When ordered Mg0.8Zn0.2O (Immm, orthorhombic) (biaxially strained by -1% in the (010) plane) is calculated with GGA-PBEsol, the theoretical band gap is 3.33 eV.

When MgYIr2Ga2 (P-3m1, trigonal) is calculated with MACE-MPA-0 (machine-learned potential), the lowest optical phonon at the zone centre (negative if imaginary) is 40.68 cm⁻¹.

When MgCd2TeSe2 (C2/m, monoclinic) is calculated with r²SCAN, the density of states within about 0.4 eV of the Fermi level is 0.096 states/eV per atom and the highest zone-centre vibration of the computed cell is 231.1 cm⁻¹.

We ran HSE on MgSc2Sn (P4/mmm) and found that its formation energy is -0.45 eV/atom.

When TaAlSn (Imma, orthorhombic) is calculated with r²SCAN, the volume is 22.6 Å³/atom.

We ran RS-DDH on Ba2SrMgS4 (Cmmm, orthorhombic) and found that its theoretical smallest direct gap is 3.616 eV.

We ran GGA-PBEsol on ZrVB4 (Immm, orthorhombic) (at the lattice parameters of TaVB4) and found that its phonon-limited resistivity at 300 K is 7.2 μΩ cm.

When La6Tl4AlGa (C2/m, monoclinic) is calculated with GGA-PBEsol (remark: doubtful: it relaxed to a cell whose proportions differ from the given one's by over 8%), the longitudinal speed of sound in a polycrystal is 3.106 km/s, the transverse speed of sound in a polycrystal is 1.517 km/s and the elastic Debye temperature is 165.4 K.

We ran SevenNet-0 (machine-learned potential) on Ag2CuAsO4 (P1, triclinic) (remark: without LO-TO splitting) and found that its highest zone-center phonon frequency is 734 cm-1.

We ran r2SCAN+D3(BJ)-ATM on AgInTe2 (C2, monoclinic) and found that its theoretical band gap is 0.28 eV. As measured, AgInTe2 (I-42d) has a band gap of 1.04 eV.

When Pb5Ge2S5Se2 (R3m) is calculated with HSE, the formation energy is -0.44 eV/atom.

We ran PET-OMat-S (machine-learned potential) on TiCu2Al (Fm-3m, cubic) (biaxially strained by -0.8% in the (001) plane) and found that its volume is 13.6 Å³/atom. As measured, unstrained TiCu2Al (Fm-3m) has a volume of 13.66 Å³/atom (diffraction).

When Hf2NiGa3 (R-3m) is calculated with GGA-PBEsol, the density of states within about 0.2 eV of the Fermi level is 0.770 states/eV per atom, the shear modulus (Hill average) is 83.33 GPa, the Young's modulus (Hill average) is 210.2 GPa, the elastic constant C11 is 250.8 GPa, the elastic constant C12 is 85.20 GPa and the elastic constant C13 is 91.70 GPa.

We ran v2-sregTM on Nb4S3Se5 (P3m1) (+2.4% uniaxial strain along [1-100], other dimensions held) and found that its density of states within about 0.4 eV of the Fermi level is 0.729 states/eV per atom.

We ran r²SCAN on LaPd4Al3 (R-3m) and found that its lowest optical phonon at the zone centre (negative if imaginary) is 77.00 cm⁻¹.

We ran WC on Ca3Cd2 (P-3m1, trigonal) (at the lattice parameters of Ca3Ag2) and found that its density of states within about 0.2 eV of the Fermi level is 0.721 states/eV per atom.

We ran vdW-DF2 on L10 VPt ((100) in-plane biaxial strain of +4.5%, no out-of-plane cell relaxation) and found that its density of states within about 0.2 eV of the Fermi level is 1.113 states/eV per atom, its mean Fermi velocity is 3.316 10⁵ m/s, its energy relative to the unstrained cell is 80.58 meV/atom and its mean in-plane stress, positive in tension is 16.60 GPa.

We ran r2SCAN-L on ordered Hf0.5Zr0.5Rh2 (F-43m, cubic) and found that its volume is 16.5 Å³/atom.

We ran HSE on Mg2Si (Fm-3m, cubic) ([001] axis strained by +2.4%, remaining dimensions unchanged) and found that its mean distance to the nearest neighbour is 2.766 Å, its shortest distance from Mg to its first shell of neighbours is 2.766 Å and its longest distance from Mg to its first shell of neighbours is 2.766 Å.

When Ca2MgO3 (P-3m1, trigonal) is calculated with HSE, the theoretical band gap is 5.73 eV.

When TiMo3C2N2 (I4/mmm, tetragonal) is calculated with GGA-PBEsol, the theoretical band gap is 0.00 eV.

When Mg2Y6Ga3Si (I4mm, tetragonal) is calculated with DFT-LDA, the density of states within about 0.4 eV of the Fermi level is 0.653 states/eV per atom.

We ran MACE-MPA-0 (machine-learned potential) on MgCdPd3Si (R3m, rhombohedral) (-1.6% strain applied along the [1-100] axis) and found that its volume is 16.4 Å³/atom.

We ran r²SCAN on Ba2Ca2SiGeSe8 (Pm, monoclinic) and found that its mean electron effective mass is 0.76 m_e.